We ran HSE06 hybrid DFT on Co4RuWSi4 (Cmmm) and found that its computed band gap is 0.00 eV. When β-cristobalite SiO2 (I-42d) (+4.5% biaxial strain in the (100) plane, other dimensions held) is calculated with DD-RSH-CAM, the computed band gap is 10.68 eV. When unstrained SiO2 (hexagonal, P3121) is measured, the band gap is 8.9 eV (direct). We ran MS0 on Ca2RbCsP2 (#99) and found that its computed band gap is 2.20 eV. We ran evGW@r2SCAN on C2BiO3 (C2/m) (-2.4% biaxial strain in the (100) plane, other dimensions held) and found that its computed band gap is 4.38 eV. When Zr4CN2O (P2/m) is calculated with HSE12s, the computed band gap is 0.00 eV. When TlCs4I4Cl (#79) (+1.6% [100] uniaxial strain, lateral dimensions fixed) is calculated with MGGAC, the computed band gap is 4.46 eV. When CrCo2 (P63/mmc) is calculated with DFT-LDA, the computed band gap is 0.00 eV. When kesterite ZnAg2SiS4 is calculated with AM05, the computed band gap is 1.66 eV. Experiment gives ZnAg2SiS4 (Pc) an optical gap of 3.28 eV (at an unstated temperature, by diffuse reflectance spectroscopy). When ordered Mg0.5Cd0.5S (#160) ((0001)-plane biaxial strain: +1.5%, cell clamped out of plane) is calculated with HSE06 hybrid DFT, the computed band gap is 2.89 eV. When AuMgCsSe2 (#67) is calculated with HSE06 hybrid DFT, the computed band gap is 3.12 eV. When ordered Ga0.25Al0.75N (#166) is calculated with BLYP+D3(BJ), the computed band gap is 3.11 eV. When Ga0.25Al0.75N (alloy, wurtzite, P63mc) is measured, the band gap is 5.25 eV (film, 300 K, deep-UV photoluminescence). We ran r2SCAN+D3(BJ)-ATM on Al2SrTe4 (#66) and found that its computed band gap is 1.92 eV. We ran MN12-L on BiLaO2Se (#11) (+3% uniaxial deformation along [001]) and found that its computed band gap is 2.24 eV. When YPt3P (P4mm) is calculated with HSE06 hybrid DFT, the computed band gap is 0.00 eV. When CaSnCl4 (C2/m) is calculated with HSE06 hybrid DFT, the computed band gap is 3.84 eV. When ordered Ge0.5Si0.5C (#187) is calculated with LDA (VWN), the computed band gap is 1.51 eV. When Cr2FeS4 (#12) (at 12 GPa) is calculated with r2SCAN meta-GGA, the computed band gap is 0.00 eV. When ZnAgF3 (#221) (constrained to the KZnF3 lattice) is calculated with r2SCAN meta-GGA, the computed band gap is 2.15 eV. When HfTlS2Cl (#11) is calculated with evGW@r2SCAN, the computed band gap is 3.01 eV. We ran DFT-LDA on PtZrGe (#186) and found that its computed band gap is 0.00 eV. When Zr4C3N (#123) is calculated with HSE12, the computed band gap is 0.00 eV. When ScAgCsFrCl6 (#216) is calculated with HSE06 hybrid DFT, the computed band gap is 4.92 eV. When Pt2K4Se3S (#5) is calculated with DFT (PBEsol), the computed band gap is 0.92 eV. When LiSb3O4Cl2 (#38) is calculated with HSE06 hybrid DFT, the computed band gap is 2.94 eV. We ran DD-RSH-CAM on Al3BP3As (#25) (biaxial ε_∥ = +0.75%, (001) plane) and found that its computed band gap is 1.59 eV. We ran HSE12s on Sc3Ir3Co3AlIn2 (Imm2) and found that its computed band gap is 0.00 eV. When alpha-V2O5 (#59) (+4.5% [010] uniaxial strain, lateral dimensions fixed) is calculated with PBE0 (remark: doubtful: it relaxed to a cell whose proportions differ from the given one's by over 8%), the computed band gap is 4.50 eV. As measured, unstrained V2O5 (Pmmn) has an optical gap of 2.31 eV (powder, diffuse reflectance). When BiCaBO4 (#12) is calculated with DFT-LDA, the computed band gap is 3.45 eV. When GaTi3 (#59) is calculated with r2SCAN+SOC, the computed band gap is 0.00 eV. When AuRbSe (#63) (constrained to the CsAuSe lattice) is calculated with r2SCAN meta-GGA, the computed band gap is 2.06 eV. When In4As2NP (Cm) (at 2 GPa) is calculated with r2SCANh, the computed band gap is 0.20 eV. When Mo3WNbTa (#6) (constrained to the TaNbWRu3 lattice) is calculated with HSE06 hybrid DFT, the computed band gap is 0.00 eV.